1. B-vanadium(V) oxide: HSE06 theoretical widest band gap in the vicinity of the Fermi level 2.780 eV, theoretical E_LUMO − E_HOMO 2.780 eV [lab value: V2O5 (Pmmn): band gap = 2.3 eV]
2. Ti2Pd2GaSb (I-42d), Nb substituting for Ti, 25% Nb: r2SCAN theoretical widest band gap in the vicinity of the Fermi level 0.695 eV, theoretical E_LUMO − E_HOMO 0.000 eV
3. 3R-copper indium oxide: GW (G₀W₀@r2SCAN) theoretical widest band gap in the vicinity of the Fermi level 1.610 eV, theoretical E_LUMO − E_HOMO 1.610 eV
4. orthorhombic Ag3AsS4 (silver thioarsenate) (Pmn21), bismuth-for-arsenic substitution (Bi_{As}), 1/4 substitution: r2SCAN theoretical widest band gap in the vicinity of the Fermi level 0.915 eV, theoretical E_LUMO − E_HOMO 0.227 eV
5. tetragonal ZnHg2CdTe4 (P-42m), neutral antisite mercury on the cadmium sublattice (Hg_{Cd}), supercell of 32 atoms: r2SCAN+D3(BJ)-ATM theoretical widest band gap in the vicinity of the Fermi level 0.334 eV, theoretical E_LUMO − E_HOMO 0.334 eV
6. monoclinic GaIn2Ag3Se6 (C2): M05-2X theoretical widest band gap in the vicinity of the Fermi level 3.692 eV, theoretical E_LUMO − E_HOMO 3.692 eV
7. orthorhombic AlInPSb (P2221), arsenic-for-antimony substitution (As_{Sb}), 1/8 substitution: HSE06 theoretical widest band gap in the vicinity of the Fermi level 0.991 eV, theoretical E_LUMO − E_HOMO 0.991 eV
8. monoclinic AuAg3S2 (C2/c), neutral silver monovacancy (V_{Ag}) (12-fold site), supercell of 24 atoms: HSE06 theoretical widest band gap in the vicinity of the Fermi level 1.699 eV, theoretical E_LUMO − E_HOMO 0.000 eV
9. trigonal Ga6PAs5 (P31m), sulfur-for-arsenic substitution (S_{As}) (site 2 of 2), 1/15 substitution: HSE06 theoretical widest band gap in the vicinity of the Fermi level 1.225 eV, theoretical E_LUMO − E_HOMO 0.000 eV
10. α-zinc orthovanadate, copper-for-zinc substitution (Cu_{Zn}) (site 1 of 2), 1/6 substitution: PBE0 theoretical widest band gap in the vicinity of the Fermi level 4.358 eV, theoretical E_LUMO − E_HOMO 4.358 eV, total spin magnetic moment of the cell 1 μ_B, largest single-site spin moment (m_max) 0.771 μ_B [lab value: undoped Zn3V2O8 (Cmce): band gap = 2.96 eV (powder, UV-vis absorption edge with integrating sphere)]
11. monoclinic AuRb4I2Cl (P2/m), neutral antisite iodine on the chlorine sublattice (I_{Cl}), supercell of 32 atoms: GW (G₀W₀@PBEsol) theoretical widest band gap in the vicinity of the Fermi level 5.386 eV, theoretical E_LUMO − E_HOMO 5.386 eV
12. orthorhombic AlAgSSe (I212121), chlorine-for-selenium substitution (Cl_{Se}), 1/8 substitution: WC theoretical widest band gap in the vicinity of the Fermi level 1.178 eV, theoretical E_LUMO − E_HOMO 0.000 eV
13. In3GaP4 (R3m): GW (G₀W₀@r2SCAN) theoretical widest band gap in the vicinity of the Fermi level 1.349 eV, theoretical E_LUMO − E_HOMO 1.349 eV [lab value: In0.75Ga0.25P (P63mc): band gap = 1.6 eV (nanostructure, 10 K, photoluminescence assigned to band-to-band emission)]
14. Ba5Bi2OSe (P4/mmm): HSE06 theoretical widest band gap in the vicinity of the Fermi level 1.066 eV, theoretical E_LUMO − E_HOMO 1.066 eV
15. thortveitite-type scandium disilicate: PBE0-1/3 theoretical widest band gap in the vicinity of the Fermi level 8.143 eV, theoretical E_LUMO − E_HOMO 8.143 eV
16. trigonal Sn3TiS8 (P3m1), phosphorus-for-sulfur substitution (P_{S}) (site 6 of 8), 1/24 substitution: DD-r2SCANH (remark: doubtful: the k-mesh, or the interpolation on it, may be too coarse) theoretical widest band gap in the vicinity of the Fermi level 1.018 eV, total spin magnetic moment of the cell 0.000 μ_B, largest single-site spin moment (m_max) 0.001 μ_B
17. orthorhombic Cu2LiKBr4 (I222), sodium-for-lithium substitution (Na_{Li}), 1/4 substitution: PBEsol+D3 theoretical widest band gap in the vicinity of the Fermi level 1.848 eV, theoretical E_LUMO − E_HOMO 1.848 eV
18. monoclinic AlInCu2O4 (C2/m): B3LYP theoretical widest band gap in the vicinity of the Fermi level 2.761 eV, theoretical E_LUMO − E_HOMO 2.761 eV
19. triclinic Al2B4N5P (P1), sulfur-for-nitrogen substitution (S_{N}) (site 2 of 3), 1/15 substitution: HSE06+D3(BJ) theoretical widest band gap in the vicinity of the Fermi level 1.849 eV, theoretical E_LUMO − E_HOMO 0.336 eV, total spin magnetic moment of the cell 1 μ_B, largest single-site spin moment (m_max) 0.240 μ_B
20. Bi6TeO12 (R-3), Zr substituting for Bi, 1 in 12: HSE06 theoretical widest band gap in the vicinity of the Fermi level 1.454 eV, theoretical E_LUMO − E_HOMO 1.454 eV, total spin magnetic moment of the cell 1 μ_B, largest single-site spin moment (m_max) 0.158 μ_B
21. ilmenite-type zinc metastannate (R-3), beryllium-for-tin substitution (Be_{Sn}), 1/8 substitution: DD-r2SCANH theoretical widest band gap in the vicinity of the Fermi level 2.431 eV, theoretical E_LUMO − E_HOMO 1.759 eV, total spin magnetic moment of the cell 2 μ_B, largest single-site spin moment (m_max) 0.515 μ_B [lab value: undoped ZnSnO3 (R-3): band gap = 3.7 eV (powder, optical absorption)]
22. CsMnF4 (P4/n), Zn substituting for Mn, 1 in 4: r2SCAN+rVV10 theoretical widest band gap in the vicinity of the Fermi level 0.749 eV, theoretical E_LUMO − E_HOMO 0.749 eV
23. orthorhombic CuC2N3 (copper(I) dicyanamide) (Cmcm), iridium-for-copper substitution (Ir_{Cu}), 1/6 substitution: rVV10 theoretical widest band gap in the vicinity of the Fermi level 0.833 eV, theoretical E_LUMO − E_HOMO 0.000 eV
24. cotunnite HfO2 (Pnma), Ni substituting for Hf, 1 in 8: DSH (remark: doubtful) theoretical widest band gap in the vicinity of the Fermi level 3.278 eV [lab value: undoped HfO2 (amorphous): band gap = 5.7 eV (electron energy loss spectroscopy)]